{"formula": "half-Heusler ZrRuTe", "xc": "LDA", "average volume per atom [Å³ per atom]": 20.0}
{"formula": "GeSe₂ (germanium(IV) selenide)", "sg": "I4/mcm, no. 140", "case": "using the PbSe₂ cell parameters", "xc": "SevenNet-l3i5 (machine-learned potential)", "remark": "without LO-TO splitting", "highest optical phonon frequency at Γ [cm-1]": 243}
{"formula": "SiGe3O8", "sg": "C2", "xc": "PBEsol", "average distance between Si and its 4 nearest neighbours [Å]": 1.631, "average distance between Ge and its 4 nearest neighbours [Å]": 1.750}
{"formula": "TaNiAl₂", "sg": "P4/mmm, no. 123", "xc": "HSE06", "min. optical phonon freq. at Γ (imag. as negative) [cm-1]": 127.7}
{"formula": "InGa₂AlSb₃As", "sg": "Amm2, no. 38", "xc": "PET-MAD-S 1.6 (machine-learned potential)", "average volume per atom [Å³ per atom]": 28.9}
{"formula": "Mg₃BeS₄", "sg": "R3̄m, no. 166", "xc": "PBEsol", "calculated band gap Eg [eV]": 2.22}
{"formula": "Tl2Ga2Se3Te", "sg": "R3m", "xc": "LDA", "E_f [eV per atom]": -0.28}
{"formula": "Y₄AsS₃", "sg": "I4/mmm, no. 139", "xc": "AM05", "density of states within about 0.2 eV of the Fermi energy [states/eV per atom]": 0.395}
{"formula": "Ca₄BiS₂I", "sg": "I4/mmm, no. 139", "xc": "PET-OMat-S (machine-learned potential)", "average volume per atom [Å³ per atom]": 29.2}
{"formula": "SrCaN12", "sg": "F222", "xc": "HSE06", "highest Γ-point phonon frequency of the simulation cell [cm-1]": 2225, "ΔH_mix relative to SrN₆ (Fddd) and CaN₆ (Fddd) [meV per atom]": 1.990}
{"formula": "LuAg₂", "sg": "I4/mmm, no. 139", "xc": "MS2", "density of states within about 0.2 eV of the Fermi energy [states/eV per atom]": 0.341, "average electron speed at the Fermi level [10⁵ m/s]": 6.691}
{"formula": "ordered Zn₀.₂₅Cd₀.₇₅P₂", "sg": "P1, no. 1", "xc": "LDA", "mh* (harmonic average over directions) [m_e]": 0.554}
{"formula": "Na₃Hg₂In₃Te₈", "sg": "P4̄, no. 81", "xc": "SevenNet-l3i5 (machine-learned potential)", "average volume per atom [Å³ per atom]": 39.0}
{"formula": "HfRuTi₂N₂", "sg": "Pm, no. 6", "xc": "r2SCAN", "avg. NN distance at the Ru site (3 neighbors) [Å]": 2.177}
{"formula": "CuO (copper monoxide)", "sg": "P4₂/mmc, no. 131", "case": "uniaxial strain ε = -0.8% along [100]", "xc": "PBEsol", "average volume per atom [Å³ per atom]": 10.7, "expt.": "unstrained CuO (C2/c): volume 10.13 Å³/atom (diffraction)"}
{"formula": "Sc₅InYN₇", "sg": "R3m, no. 160", "xc": "HSE06", "calculated band gap Eg [eV]": 1.24}
{"formula": "Ru₅Ge", "sg": "P3̄m1, no. 164", "case": "using the Fe₅Ge cell parameters", "xc": "PET-OMat-S (machine-learned potential)", "min. optical phonon freq. at Γ (imag. as negative) [cm-1]": -143.8}
{"formula": "CaY2InN", "sg": "P4/mmm", "xc": "HSE06", "calculated band gap Eg [eV]": 0.00}
{"formula": "foordite (tin niobate)", "case": "-3.6% [100] uniaxial strain, lateral dimensions fixed", "xc": "PBEsol", "energy relative to the unstrained structure [meV per atom]": 10.16, "σ_uniaxial (tensile > 0) [GPa]": -7.149}
{"formula": "Cs2AgInCl6 double perovskite", "sg": "Fm-3m", "xc": "PBEsol", "remark": "doubtful", "static dielectric constant ε0": 10.0}
{"formula": "MgHg₄STe₄", "sg": "Imm2, no. 44", "case": "uniaxial strain ε = -2% along [001]", "xc": "HISS", "calculated lowest direct bandgap [eV]": 0.676, "energy relative to the unstrained structure [meV per atom]": 1.075, "σ_uniaxial (tensile > 0) [GPa]": -0.521}
{"formula": "InGaS2", "sg": "Pmn21", "case": "-2.4% uniaxial strain along [010]", "xc": "PET-OMat-S (machine-learned potential)", "remark": "doubtful: it relaxed to a cell whose proportions differ from the given one's by over 8%", "average volume per atom [Å³ per atom]": 25.9}
{"formula": "Zn₂Sn₂Bi₃As", "sg": "C2, no. 5", "xc": "PBEsol", "density of states within about 0.2 eV of the Fermi energy [states/eV per atom]": 0.071}
{"formula": "NbZr₃C₂N₂", "sg": "Cmmm, no. 65", "case": "using the HfZr₃C₂N₂ cell parameters", "xc": "optB88-vdW", "density of states within about 0.2 eV of the Fermi energy [states/eV per atom]": 0.338}